formula  space group  system  lab value  functional  remark  volume [Å³ per atom]
B3InN2P2  Pm, no. 6  -  -  GFN1-xTB (tight binding)  doubtful: it relaxed to a cell whose proportions differ from the given one's by over 8%  14.4
Sr2Bi2S7  Imma  at 2 GPa  -  GGA-PBEsol  -  25.0
wurtzite indium nitride  P6_3mc, no. 186  -  volume 15.39 Å³/atom (diffraction)  r2SCAN+D4  -  15.5
K4O5W  I4, no. 79  (110) biaxial strain, ε = +1%  -  Hartree-Fock  -  19.1